First-principles data

We ran DFT-PBE on RhNb₉ (P4/m) and found that its ρ is 8.83 g/cm³, its E_hull (compound itself excluded from the hull) is -10 meV per atom, its atomization energy per atom is 6.99 eV atom⁻¹ and its Fermi-level density of states is 1.01 per eV per atom. We ran r2SCAN+U on Co₂GeO₄ (Fd3̄m) and found that its maximum local moment m_max is 2.61 μB, its magnetization is 0.00 T and its energy advantage of parallel spin alignment over the best alternative arrangement is -1 meV per magnetic atom. Measurements on Co2GeO4 (Fd-3m) find an ordered moment of 3 μB (for Co, roughly). When Bi₂CsO₅F (I4₁md) is calculated with DFT-r2SCAN, the ρ is 6.68 g/cm³, the E_hull (compound itself excluded from the hull) is 84 meV per atom and the atomization energy per atom is 3.55 eV atom⁻¹. When AgRbC₂ (P6̄m2) is calculated with DFT-r2SCAN, the atomic volume is 33.0 Å3/atom. When Al₂RaSe₄ (I422) is calculated with r2SCAN+rVV10, the atomic volume is 29.8 Å3/atom. When FeCsF₄ (I4̄2m) is calculated with DFT-r2SCAN, the ρ is 3.08 g/cm³, the E_hull (compound itself excluded from the hull) is 134 meV per atom and the atomization energy per atom is 4.18 eV atom⁻¹. We ran r2SCAN+D4 on HfONH (Pnma) and found that its ρ is 9.47 g/cm³ and its E_hull (compound itself excluded from the hull) is 58 meV per atom. When OsScGe (P6̄2m) is calculated with DFT-r2SCAN, the net spin moment is 0.00 μB/atom. When MnCoMgF₆ (P4₂nm) is calculated with r2SCAN+U, the ΔEf is -3.05 eV atom⁻¹. We ran DFT-r2SCAN on Os₆YLuB₄ (P6/mmm) and found that its bulk modulus K is 276 GPa. When Mn2Co2Zn (P4/m) is calculated with DFT-r2SCAN, the atomic volume is 12.3 Å3/atom. We ran r2SCAN+rVV10 on Tl2MnO4 (Fddd) and found that its calculated bandgap energy is 0.00 eV. When CaCr2F10 (C2) is calculated with r2SCAN+U, the ΔEf is -3.00 eV atom⁻¹. We ran r2SCAN+rVV10 on GaOCl (Pmmn) and found that its net spin moment is 0.00 μB/atom. We ran r2SCAN+rVV10 on Cs2TlSbCl6 (C2/m) and found that its ΔEf is -1.65 eV atom⁻¹. When Fe₂YAsN (Cmcm) is calculated with DFT-r2SCAN, the ρ is 6.83 g/cm³, the atomization energy per atom is 5.02 eV atom⁻¹ and the Fermi-level density of states is 0.266 per eV per atom. We ran DFT-PBE on U₃BC₃ (P4/nmm) and found that its net spin moment is 0.23 μB/atom. We ran DFT-PBEsol on Co₄NbZr (F4̄3m) and found that its ρ is 9.17 g/cm³ and its Fermi-level density of states is 1.62 per eV per atom. When Al₂MnO₄ spinel (double counting: following, kelvin: 600) is calculated with PBEsol+DMFT at 600 K with no U on the anions, paramagnetic, the band gap of the paramagnetic state from DMFT is 3.2 eV, the largest long-time local moment (z component, paramagnetic DMFT) is 4.8 μB and the largest DMFT instantaneous on-site magnetic moment (z component) is 4.79 μB. When CuCsCl₂ (Amm2) is calculated with r2SCAN+rVV10, the ΔEf is -1.44 eV atom⁻¹. We ran DFT-r2SCAN on BeFeB (P4/nmm) and found that its maximum local moment m_max is 1.54 μB, its magnetization is 0.00 T, its magnitude of the spin polarisation of the Fermi-level density of states is 0.0 % and its energy advantage of parallel spin alignment over the best alternative arrangement is -38 meV per magnetic atom. We ran DFT-r2SCAN on CoOHF (Pmn2₁) and found that its maximum local moment m_max is 2.55 μB, its magnetization is 0.00 T and its energy advantage of parallel spin alignment over the best alternative arrangement is -38 meV per magnetic atom. We ran r2SCAN+D4 on YH2Cl (R-3m) and found that its calculated bandgap energy is 2.04 eV. When MnPO₃F (P6₃mc) (compare: mixture) is calculated with DFT-PBEsol, the V_PBEsol is 12.06 Å3/atom, the E_f (PBEsol) is -2.087 eV atom⁻¹ and the highest PBEsol on-site magnetic moment is 4.14 μB. When MgCsCl₃ (P6₃/mmc) is calculated with DFT-HSE06, the calculated bandgap energy is 6.80 eV. In the lab, MgCsCl3 (P63/mmc) shows a band gap of 8.5 eV. We ran DFT-r2SCAN on Co6Ga5Ge3 (R3m) and found that its ρ is 8.58 g/cm³, its E_hull (compound itself excluded from the hull) is 31 meV per atom, its atomization energy per atom is 4.00 eV atom⁻¹ and its Fermi-level density of states is 0.29 per eV per atom. We ran DFT-r2SCAN on SnMo₃Ti (R3m) (no spin) and found that its bulk modulus K is 206 GPa. We ran DFT-r2SCAN on PdLi₂H₂ (I4/mmm) and found that its atomic volume is 9.8 Å3/atom. We ran DFT-PBE on AlW₂ (P3̄m1) and found that its atomic volume is 15.7 Å3/atom. We ran r2SCAN+U on AlMnF₅ (Cmcm) and found that its ρ is 3.47 g/cm³ and its E_hull (compound itself excluded from the hull) is 12 meV per atom. As measured, AlMnF5 (Ama2) has a density of 3.52 g/cm³ (pycnometry). When Ca5B3C3N3 (R3m) is calculated with r2SCAN+rVV10, the ρ is 2.47 g/cm³, the E_hull (compound itself excluded from the hull) is 218 meV per atom, the atomization energy per atom is 5.45 eV atom⁻¹ and the Fermi-level density of states is 0.34 per eV per atom. We ran DFT-r2SCAN on α-UO3 (P-3m1) and found that its modulus of elasticity in shear is 51 GPa and its Young's modulus of elasticity is 141 GPa.